Computed values

| Formula | Symmetry | System | measured | Theory | Remark | Result |
|---|---|---|---|---|---|---|
| FeAu | R-3m, No. 166 | FM state | - | DFT-r2SCAN | - | magnetic moment 1.52 Bohr magnetons per atom |
| In4ZrTe4 | P-1, No. 2 | ε_[001] = +2%, uniaxial | - | DFT-PBEsol | - | average lateral strain -0.451 % |
| C12H6Se6 | C2/c, No. 15 | at p = 6 GPa | C12H6Se6 (C2/c) at ambient pressure: volume 16.01 Å³/atom (295 K, diffraction) | rVV10 | - | V/N 12.1 A^3/atom |
| Zr6NiBi2 | P-62m | - | - | DFT-PBEsol | - | electronic DOS in a window of about ±0.2 eV centered on the Fermi energy 0.773 states/eV per atom |
| In2Ga3As2Sb3 | R3m | - | - | DFT (LDA) | doubtful: it includes the strain energy of another functional's geometry | formation energy -0.14 eV atom⁻¹ |
| ordered Cd0.5Hg0.5S0.75Se0.25 | Pm, No. 6 | - | - | Stillinger-Weber (force field) | - | V/N 25.7 A^3/atom |
| Sc3TlO | Pm-3m, No. 221 | - | - | LAK | - | electronic DOS in a window of about ±0.2 eV centered on the Fermi energy 0.689 states/eV per atom |
| ordered In0.75Al0.25P0.75As0.25 | Amm2, No. 38 | - | - | DFT-r2SCAN | - | mass density 4.489 g/cc; mean nearest-neighbour distance 2.490 Å; cell length a 4.129 Å; b lattice parameter 8.265 Å; lattice constant c 11.69 Å; average of the 4 shortest interatomic distances from the Al site 2.435 Å |
| MoIr | Pm-3m, No. 221 | - | - | DFT-r2SCAN | - | mass density 15.62 g/cc; mean nearest-neighbour distance 2.710 Å; cell length a 3.129 Å; shortest interatomic distance involving Ir 2.710 Å |
| ZrCo3 | Pm-3m, No. 221 | - | - | DFT-PBEsol | - | magnetic moment 0.64 Bohr magnetons per atom |
| Ti2CuAl | Pmmm, No. 47 | at p = 16 GPa | - | DFT-r2SCAN | - | cell length a 2.762 Å; b lattice parameter 3.834 Å; lattice constant c 10.23 Å; mass density 5.707 g/cc; mean nearest-neighbour distance 2.498 Å; shortest bond length from Ti to its first coordination sphere 2.428 Å |
| ordered InTe0.5S0.5 | Ima2, No. 46 | - | - | rev-vdW-DF2 | - | formation energy -0.42 eV atom⁻¹ |